compound; space group; case; theory; volume per atom [Å³/atom]; observed
GeSe; #72; under an applied pressure of 2 GPa; PET-OMat-S (machine-learned potential); 24.0; GeSe (Pnma) at ambient pressure: volume = 22.91 Å³/atom (diffraction)
V₃CdN; #221; -; GGA-PBE; 13.0; -
In4PSb3; Pmm2; +3.6% uniaxial strain along [001]; MACE-MPA-0 (machine-learned potential); 33.7; -
rock-salt ZrN; Fm-3m; -; r2SCAN+rVV10; 12.0; volume = 11.99 Å³/atom (diffraction)
Sr₂ZnBi₂; #72; +1.2% strain applied along the [001] axis; PBE+D3; 34.2; -
Fe3Si; Fm-3m; -; GGA-PBE; 11.0; volume = 11.34 Å³/atom (diffraction)
AuSb2; Fm-3m; -; MACE-MPA-0 (machine-learned potential); 26.7; volume = 24.57 Å³/atom (diffraction)
ordered AlSb₀.₂₅As₀.₇₅; #156; -; PET-OMat-S (machine-learned potential); 25.1; -
SnPt₂Se₆; #164; -0.8% strain applied along the [1-100] axis; PBE+D3(BJ); 21.6; -
Fe₂CoGa; #225; -; GGA-PBEsol; 11.3; volume = 11.99 Å³/atom (diffraction)
SrTi₂Si₂; #164; -; PET-OMat-S (machine-learned potential); 24.0; -
ordered Ta₀.₅Nb₀.₅N; #187; under an applied pressure of 12 GPa; GGA-PBEsol; 10.1; -